Simulation summary

CuAu-ordered Ga₂SbAs in P-4m2, ε_biax = +1.6% in the (110) plane | GGA-PBE | energy relative to the unstrained cell 3.478 meV/atom | mean in-plane stress, positive in tension 1.337 GPa
In4P3As in R3m | GGA-PBEsol | formation energy -0.20 eV per atom
orthorhombic ZnSb in Pbca, at 2 GPa | GGA-PBEsol | volume 23.0 Å³ per atom; vs experimental value: ZnSb (Pbca) at ambient pressure: volume 24.41 Å³/atom (diffraction)
CoNiBr4, sheet, +1.5% biaxial strain in its plane | LDA+U | magnetic moment 0.83 μB per atom
Pd₂Ni₃Si₃As₆ in I-43m | GGA-PBE | volume 17.7 Å³ per atom
NbWCo6 in P-6m2, +2.4% biaxial strain in the (0001) plane | r2SCAN+rVV10 | density of states within about 0.2 eV of the Fermi level 0.918 states/eV per atom
GeSSe, free-standing 2D crystal | GGA-PBEsol (remark: without LO-TO splitting) | highest zone-center phonon 371 cm⁻¹
WMoO₆ in Cmmm | PET-OMat-S (machine-learned potential) | volume 15.4 Å³ per atom